Computed values

[PBEsol] Sn4Bi2P [R-3m]: C33 = 62.64 GPa, C44 = 36.96 GPa, νH = 0.311, longitudinal wave velocity of the polycrystalline aggregate = 3.141 km s⁻¹, transverse wave speed cT in a polycrystalline solid = 1.646 km s⁻¹, Debye temperature ΘD from the average sound velocity = 180.9 K
[PBEsol] Al6Cu3Ni [No. 156]: C33 = 272.1 GPa, C44 = 63.93 GPa, νH = 0.259, longitudinal wave velocity of the polycrystalline aggregate = 6.692 km s⁻¹, transverse wave speed cT in a polycrystalline solid = 3.818 km s⁻¹, Debye temperature ΘD from the average sound velocity = 521.3 K
[PBEsol] Al4CuIr2 [No. 166]: C33 = 269.7 GPa, C44 = 59.97 GPa, νH = 0.313, longitudinal wave velocity of the polycrystalline aggregate = 5.438 km s⁻¹, transverse wave speed cT in a polycrystalline solid = 2.838 km s⁻¹, Debye temperature ΘD from the average sound velocity = 387.1 K
[PBEsol] SrInP [P4/nmm]: C33 = 92.84 GPa, C44 = 17.74 GPa, νH = 0.238, longitudinal wave velocity of the polycrystalline aggregate = 3.977 km s⁻¹, transverse wave speed cT in a polycrystalline solid = 2.331 km s⁻¹, Debye temperature ΘD from the average sound velocity = 253.8 K
[PBEsol] SrSi2 [P-3m1]: C33 = 68.67 GPa, C44 = 47.76 GPa, νH = 0.238, longitudinal wave velocity of the polycrystalline aggregate = 5.606 km s⁻¹, transverse wave speed cT in a polycrystalline solid = 3.288 km s⁻¹, Debye temperature ΘD from the average sound velocity = 382.9 K; vs measured: SrSi2 (P4332): Debye temperature = 380 K (polycrystal, from elastic constants, quoted from Hashimoto et al.)
[r2SCAN] Ge2IrNi2Si [No. 99]: C33 = 270.9 GPa, C44 = 58.12 GPa, νH = 0.358, longitudinal wave velocity of the polycrystalline aggregate = 4.974 km s⁻¹, transverse wave speed cT in a polycrystalline solid = 2.340 km s⁻¹, Debye temperature ΘD from the average sound velocity = 327.9 K
[PBEsol] Al3Ir2NiY3 [No. 189]: C33 = 158.7 GPa, C44 = 63.29 GPa, νH = 0.345, longitudinal wave velocity of the polycrystalline aggregate = 4.713 km s⁻¹, transverse wave speed cT in a polycrystalline solid = 2.295 km s⁻¹, Debye temperature ΘD from the average sound velocity = 291.6 K
[PBEsol] C5Ta4Zr [No. 139]: C33 = 727.3 GPa, C44 = 182.6 GPa, νH = 0.218, longitudinal wave velocity of the polycrystalline aggregate = 6.918 km s⁻¹, transverse wave speed cT in a polycrystalline solid = 4.155 km s⁻¹, Debye temperature ΘD from the average sound velocity = 610.7 K; vs measured: C5Ta4Zr (Fm-3m): Poisson's ratio = 0.212 (298 K, about 89% dense)
[PBEsol] CuGaPt2 [No. 123]: C33 = 276.2 GPa, C44 = 89.19 GPa, νH = 0.335, longitudinal wave velocity of the polycrystalline aggregate = 4.570 km s⁻¹, transverse wave speed cT in a polycrystalline solid = 2.275 km s⁻¹, Debye temperature ΘD from the average sound velocity = 316.9 K
[PBEsol] In3MgSr4 [No. 166]: C33 = 70.26 GPa, C44 = 16.00 GPa, νH = 0.236, longitudinal wave velocity of the polycrystalline aggregate = 3.424 km s⁻¹, transverse wave speed cT in a polycrystalline solid = 2.014 km s⁻¹, Debye temperature ΘD from the average sound velocity = 208.1 K
[PBEsol] BrCl6Cs2Cu [No. 139]: C33 = 33.24 GPa, C44 = 4.52 GPa, νH = 0.304, longitudinal wave velocity of the polycrystalline aggregate = 2.649 km s⁻¹, transverse wave speed cT in a polycrystalline solid = 1.407 km s⁻¹, Debye temperature ΘD from the average sound velocity = 152.2 K
[PBEsol] CdCl6IrRb [No. 149]: C33 = 18.47 GPa, C44 = 6.76 GPa, νH = 0.321, longitudinal wave velocity of the polycrystalline aggregate = 2.725 km s⁻¹, transverse wave speed cT in a polycrystalline solid = 1.398 km s⁻¹, Debye temperature ΘD from the average sound velocity = 151.3 K